Formula; Space group; System; Theory; Result; measured
delafossite CuCrO2; -; -; r2SCAN+U; energy of formation -1.7 eV per atom; formation enthalpy = -670.8 kJ/mol (delafossite 3R, powder, 298 K, third-law analysis of literature emf data with measured heat capacity)
Ca3Y2Ge5; Cmcm; -; r2SCAN meta-GGA; net moment 0.0 μB per atom; -
LiZnAsO4; I-4; -; HSE06 hybrid DFT; calculated band gap 5.2 eV; -
ZrGa2; Imma; (103)-oriented surface, slab: large; the study of adsorption in BEEF-vdW (on RPBE's structures); spread of the adsorption energy of H over BEEF-vdW's ensemble 0.07 eV; -
TiPt2Zn; Pmmn; (102)-oriented surface; r2SCAN meta-GGA; surface energy 1.9 J/m²; -
Sn2BiTe; R-3m; -; r2SCAN+rVV10; "density 7.70 g/cm³; energy above competing phases 88 meV/atom; cohesive energy 3.05 eV/atom; states at Fermi level 0.60 per eV per atom"; -
NiCo4Te10; C2/m; -; r2SCAN meta-GGA; volume 23 Å³ per atom; -
Ca5Ag2N4; P4/ncc; -; r2SCAN meta-GGA; "shear modulus 33 GPa; Young's modulus 86 GPa"; -
chalcopyrite CuGaSe2; I-42d; (102)-oriented surface; r2SCAN meta-GGA; surface energy 0.5 J/m²; -
K2Pt3Bi3; P63/mcm; -; DFT (PBEsol); volume 35 Å³ per atom; -
La2MnHfO6; P21/c; -; r2SCAN+U; calculated least direct gap 3.34 eV; -
Ag beta-alumina (AgAl11O17); -; -; r2SCAN meta-GGA; "density 3.67 g/cm³; energy above competing phases 44 meV/atom; cohesive energy 6.24 eV/atom"; -
ZrBi; P63/mmc; -; r2SCAN+rVV10; volume 27 Å³ per atom; ZrBi (Cmcm): volume = 24.80 Å³/atom (293 K, diffraction)
Ba5In3HfTa3O18; P21/m; -; r2SCAN meta-GGA; "density 7.94 g/cm³; energy above competing phases 31 meV/atom; cohesive energy 6.29 eV/atom"; -
SiTe2; P21/c; -; r2SCAN+rVV10; volume 36 Å³ per atom; -
CsRaBiTeO6; P42/mmc; -; DFT (PBEsol); volume 16 Å³ per atom; -